Simulation summary

Formula & Space group & System & Theory & Remark & Result & experiment \\
\hline
In$_{4}$GaScAs$_{6}$ & Pmm2 & - & rSCAN & doubtful: it includes the strain energy of another functional's geometry & formation energy per atom -0.5 eV per atom & - \\
C2H5N3O3 & Cc & at 1 GPa & r2SCAN+D3(BJ) & - & electron band mass 2.23 m₀ & - \\
RuSi$_{2}$ & P4/mmm & - & WC & - & atomic volume 14 Å3/atom & - \\
delafossite copper indium oxide & - & shear strain of +3.38% between the [0001] and [11-20] directions & vdW-DF-cx & - & calculated minimum vertical band gap 0.787 eV & - \\
BeHg$_{3}$S$_{4}$ & P-43m & - & hybrid DFT (HSE06) & - & calculated E$_{g}$ 1.4 eV & - \\
Pd2CoIn & P4/mmm & - & WC & - & density of states within about 0.2 eV of the Fermi energy 1.101 states/eV per atom; Fermi velocity averaged over the Fermi surface 2.098 10⁵ m/s; near-E$_{F}$ spin polarization -81.06 %; maximum atom-resolved spin moment 1.792 Bohr magnetons & - \\
Ga$_{3}$AlN$_{3}$P & R3m & -0.5% biaxial strain parallel to (0001) & evGW@r2SCAN & - & calculated E$_{g}$ 1.1 eV & - \\
Ga$_{4}$SbSe$_{3}$ & I4/mmm & - & MACE-MPA-0 (machine-learned potential) & - & stiffness matrix element C11 108.6 GPa; stiffness matrix element C12 24.41 GPa; stiffness matrix element C13 25.40 GPa; stiffness matrix element C33 115.2 GPa; stiffness matrix element C44 -4.30 GPa & - \\
Al$_{7}$N$_{3}$P$_{3}$As & Imm2 & - & PET-OMAD-S (machine-learned potential) & - & Θ$_{D}$ (elastic) 545.4 K & - \\
Hf$_{2}$NbSe$_{2}$Te$_{4}$ & P3m1 & - & r2SCAN+D3(BJ) & - & formation energy per atom -1.0 eV per atom & - \\
Hf2NbMo3 & R-3m & -1% biaxial strain in the (0001) plane & PBEsol+D3(BJ) & - & atomic volume 17 Å3/atom & - \\
V$_{3}$W$_{5}$ & Im-3m & -1.2% [111] uniaxial strain & MACE-MPA-0 (machine-learned potential) & - & atomic volume 15 Å3/atom & - \\
Ta$_{2}$B (ditantalum boride) & I4/mcm & +1.5% biaxial strain parallel to (001) & DFT (r2SCAN) & - & density of states within about 0.2 eV of the Fermi energy 0.445 states/eV per atom; energy difference ΔE with respect to the unstrained lattice 9.394 meV/atom; ⟨σ$_{∥}$⟩ (tension positive) 7.153 GPa & - \\
cabriite (Pd$_{2}$CuSn) & - & at a pressure of 4 GPa & r2SCAN+SOC & - & atomic volume 15 Å3/atom & - \\
GdTe$_{2}$ (gadolinium ditelluride) & P4/nmm & under uniaxial strain of +2% in the [001] direction, other dimensions fixed & DFT-PBEsol & doubtful & density of states within about 0.2 eV of the Fermi energy 1.017 states/eV per atom & - \\
PtPd$_{3}$Ga$_{4}$ & R3 & - & PBEsol+SOC & - & density of states within about 0.2 eV of the Fermi energy 0.245 states/eV per atom & - \\
Heusler FeCo$_{2}$Ge & Fm-3m & - & DFT (r2SCAN) & - & Fermi velocity averaged over the Fermi surface 9.720 10⁵ m/s; near-E$_{F}$ spin polarization 93.45 %; maximum atom-resolved spin moment 3.103 Bohr magnetons & - \\
Zr$_{3}$Co$_{2}$NiSi$_{3}$ & P3m1 & - & r2SCAN+rVV10 & - & calculated E$_{g}$ 0.0 eV & - \\
C6H14N4O6 & P21/c & +3% biaxial strain in the (100) plane & PET-MAD-S 1.6+D3(BJ) (machine-learned potential) & - & atomic volume 9 Å3/atom & unstrained C6H14N4O6 (P21/c): volume = 9.17 Å³/atom (100 K, diffraction) \\
Y$_{2}$Pt$_{10}$Cd$_{3}$Ga & Amm2 & - & PET-OMat-S (machine-learned potential) & - & frequency of the lowest Γ-point optical mode (negative values denote imaginary frequencies) 54.26 cm-1 & - \\
ScNbInC & P-3m1 & - & DFT-PBEsol & - & frequency of the lowest Γ-point optical mode (negative values denote imaginary frequencies) 62.95 cm-1 & - \\
Be2Zn5S7 & R3m & +3% biaxial strain in the (0001) plane, other dimensions held & DFT-PBEsol & - & electron band mass 0.22 m₀ & - \\
rocksalt lanthanum nitride & - & - & DFT (r2SCAN) & - & isotropic Poisson ratio (VRH) 0.269; longitudinal sound velocity v$_{l}$ (polycrystalline) 5.775 km/s; v$_{t}$ (polycrystal) 3.247 km/s; Θ$_{D}$ (elastic) 405.6 K & Debye temperature = 300 K (B1, calorimetric, computed per mole of metal atoms, not per mole of all atoms, low-temperature specific heat) \\
MoPt$_{3}$ & I4/mmm & - & SevenNet-0 (machine-learned potential) & - & formation energy per atom -0.3 eV per atom & - \\
Y$_{6}$Sc$_{2}$CN & P4/mmm & - & SevenNet-0 (machine-learned potential) & - & bulk modulus B$_{0}$ 65 GPa & - \\
BaAl$_{2}$Sn$_{2}$O$_{8}$ & P-3 & - & SevenNet-l3i5 (machine-learned potential) & without LO-TO splitting & highest phonon wavenumber at q = 0 (without LO–TO splitting) 941 cm-1 & - \\
CaSnCl$_{4}$ & C2/m & - & r2SCAN-L & - & electron band mass 0.92 m₀ & - \\
HgCd$_{4}$S$_{2}$Te$_{3}$ & R3m & - & Stillinger-Weber (force field) & - & stiffness matrix element C44 21.66 GPa; isotropic Poisson ratio (VRH) 0.292; longitudinal sound velocity v$_{l}$ (polycrystalline) 3.591 km/s; v$_{t}$ (polycrystal) 1.947 km/s; Θ$_{D}$ (elastic) 208.1 K & - \\
Pd3Co2In2 & C2/m & +1.5% biaxial strain in the (100) plane & DFT-PBEsol & - & near-E$_{F}$ spin polarization -53.66 %; maximum atom-resolved spin moment 1.588 Bohr magnetons; energy difference ΔE with respect to the unstrained lattice 2.418 meV/atom; ⟨σ$_{∥}$⟩ (tension positive) 1.613 GPa & - \\
Sc$_{3}$InS$_{6}$ & Cmc2$_{1}$ & - & DFT (r2SCAN) & - & formation energy per atom -1.7 eV per atom & - \\
TiVGe$_{2}$ & Pmm2 & - & PET-OMAD-S (machine-learned potential) & - & formation energy per atom -0.4 eV per atom & - \\
CaS2C2O6Cl6 & R-3 & - & PBEsol+D3(BJ) & - & calculated E$_{g}$ 4.6 eV & - \\